| crystal | symmetry | case | theory | average volume per atom [Å³/atom] | experiment |
|---|---|---|---|---|---|
| orthorhombic HfSiTa | Ima2 | - | r2SCAN+SOC | 17.1 | - |
| monoclinic AlZn2 | C2/m | - | r2SCAN meta-GGA | 15.0 | - |
| cubic SnV6W | Pm-3 | - | r2SCAN+SOC | 14.5 | - |
| trigonal CMo3N3Ta | P3m1 | - | SevenNet-0 (machine-learned potential) | 12.4 | - |
| triclinic BrCl3CsOTa | P1 | - | rVV10 | 27.1 | - |
| tetragonal Cs2MgPbS4 | I-42m | - | r2SCAN meta-GGA | 30.8 | - |
| hexagonal KSbZn | P6_3/mmc | - | HSE06 hybrid DFT | 31.8 | volume 31.24 Å³/atom (diffraction) |
| orthorhombic AgBaLaS3 | Cmcm | - | PBE0 | 26.3 | - |
| orthorhombic CoHfZn | Cmcm | -0.75% axial strain in the [100] direction | HSE06 hybrid DFT | 14.9 | - |
| rhombohedral Ga3InSe2Te2 | R3m | +0.5% biaxial strain parallel to (0001) | HSE06+D3(BJ) | 27.3 | - |
| monoclinic FI2KSn | P2_1/m | +1.5% biaxial strain parallel to (001) | DFT-LDA | 29.7 | - |
| Ru3Ni3Ge2Si | P-62m | - | DFT (PBEsol) | 12.3 | - |